{"formula": "TiHfTaSe6", "sg": "Cm", "case": "sheet, 1 layer", "xc": "HSE06+D3(BJ)", "remark": "doubtful", "E_vac − EF [eV]": 5.02}
{"formula": "Mg4Ag5Zn", "case": "(110) film, about 9 Å thick, with Al for the outermost Mg", "xc": "HSE", "E_vac − EF [eV]": 4.54}
{"formula": "NbPt2", "sg": "Immm", "case": "Cd substituting for Nb, 1 in 9", "xc": "PET-OMat-S (machine-learned potential)", "substitutional energy [eV]": 2.10}
{"formula": "Bi2Mg", "sg": "C2/m, No. 12", "xc": "HSE", "density of states within about 0.2 eV of the Fermi energy [states/eV per atom]": 0.347}
{"formula": "InY3O", "sg": "P6_3/mmc, No. 194", "case": "lanthanum substitutional on yttrium (LaY), 16.7% La-doped", "xc": "HSE", "density of states within about 0.4 eV of the Fermi energy [states/eV per atom]": 0.708}
{"formula": "NbSe2Br2", "sg": "C2/m, No. 12", "case": "free-standing 2D crystal, 2-layer stack", "xc": "HISS+SOC", "electron affinity χ [eV]": 3.77}
{"formula": "SnZnPAs", "sg": "I2_12_12_1, No. 24", "xc": "GGA-PBEsol", "bulk elastic modulus [GPa]": 67}
{"formula": "Sc4Zr2Al2SiC", "sg": "I4/mmm", "xc": "GGA-PBEsol", "longitudinal sound speed in the polycrystalline material [km s⁻¹]": 6.776, "speed of sound (shear waves, polycrystal) [km s⁻¹]": 3.946, "Debye temperature (elastic) [K]": 476.4}
{"formula": "Zn3Hg2S4Se", "sg": "I-4m2, No. 119", "xc": "vdW-DF3-opt1", "electron effective mass [m_0]": 0.06}
{"formula": "ordered SrMg0.5Zn0.5(110) surface", "sg": "Fm-3m, No. 225", "case": "film thickness 11.2 Å", "xc": "TM", "density of states within about 0.2 eV of the Fermi energy [states/eV per atom]": 0.962}
{"formula": "wurtzite MgTe", "case": "iron substitutional on magnesium (FeMg), 1 of 24 replaced", "xc": "r²SCAN", "unit-cell parameter a [Å]": 4.567, "cell length c [Å]": 7.443, "doped-site bond distance d_avg, averaged over the 4 nearest neighbours [Å]": 2.682, "per-atom volume change ΔV/V0 [%]": -0.597}
{"formula": "Na2CsSbSe4", "sg": "I-42m, No. 121", "case": "arsenic substitutional on selenium (AsSe), 1 of 16 replaced", "xc": "HISS", "theoretical largest Eg near the Fermi energy [eV]": 1.741, "theoretical energy of the lowest unoccupied state relative to the highest occupied state [eV]": 1.741, "total spin magnetic moment of the cell [μB]": 1, "max. atomic spin moment ms [μB]": 0.489}
{"formula": "VTi2Si6", "sg": "C222, No. 21", "xc": "GGA-PBEsol", "Debye temperature (elastic) [K]": 783.7}
{"formula": "Co7Ti4Ge6", "sg": "Im-3m, No. 229", "case": "niobium substitutional on titanium (NbTi), 1 of 8 replaced", "xc": "HSE", "substitutional energy [eV]": 0.96}
{"formula": "LiYBaSe3", "sg": "P2_1/m, No. 11", "xc": "r²SCAN", "volume [Å3/atom]": 28.0}
{"formula": "Nb7Ta2", "sg": "C2/m, No. 12", "case": "hafnium substitutional on niobium (HfNb) (site 1 of 4), 1 of 28 replaced", "xc": "r²SCAN", "unit-cell parameter a [Å]": 13.67, "length of lattice vector b [Å]": 4.690, "cell length c [Å]": 5.477, "doped-site bond distance d_avg, averaged over the 8 nearest neighbours [Å]": 2.933, "per-atom volume change ΔV/V0 [%]": 0.560}
{"formula": "TaNb8", "case": "(100) film, about 10 Å thick", "xc": "r²SCAN", "E_vac − EF [eV]": 3.63}
{"formula": "Cd4Rb4O2SeS3", "sg": "P1, No. 1", "xc": "MACE-MPA-0 (machine-learned potential)", "speed of sound (shear waves, polycrystal) [km s⁻¹]": 1.634, "Debye temperature (elastic) [K]": 180.9}
{"formula": "Sc5SbAs3S", "sg": "Imm2, No. 44", "xc": "GGA-PBEsol", "density of states within about 0.4 eV of the Fermi energy [states/eV per atom]": 0.247, "excess enthalpy over a mechanical mixture of Immm Sc5As4S and Immm Sc5Sb4S [meV atom⁻¹]": 22.08}
{"formula": "GaNb6Ti", "sg": "Amm2, No. 38", "case": "silicon substitutional on gallium (SiGa), 1 of 4 replaced", "xc": "r²SCAN", "density of states within about 0.4 eV of the Fermi energy [states/eV per atom]": 1.000}
{"formula": "SnCs2Cl6", "sg": "P-3m1, No. 164", "xc": "HSE", "theoretical minimum direct energy gap [eV]": 4.162, "experiment": "SnCs2Cl6 (Fm-3m): optical gap 4.89 eV (powder, diffuse reflectance)"}
{"formula": "SnHgLa4Ag2", "sg": "Pmmm, No. 47", "xc": "r2SCAN+rVV10", "density of states within about 0.4 eV of the Fermi energy [states/eV per atom]": 0.900}
{"formula": "WTa4Se10", "sg": "Cm, No. 8", "case": "free-standing 2D crystal, 1L nanosheet", "xc": "r2SCAN+SOC", "density of states within about 0.2 eV of the Fermi energy [states/eV per atom]": 0.402}
{"formula": "ordered chalcopyrite SnZnP2", "case": "titanium substitutional on zinc (TiZn), 1 of 8 replaced", "xc": "PBEsol+SOC", "total spin magnetic moment of the cell [μB]": 1.956, "max. atomic spin moment ms [μB]": 1.095, "maximum absolute local orbital moment [μB]": 0.027}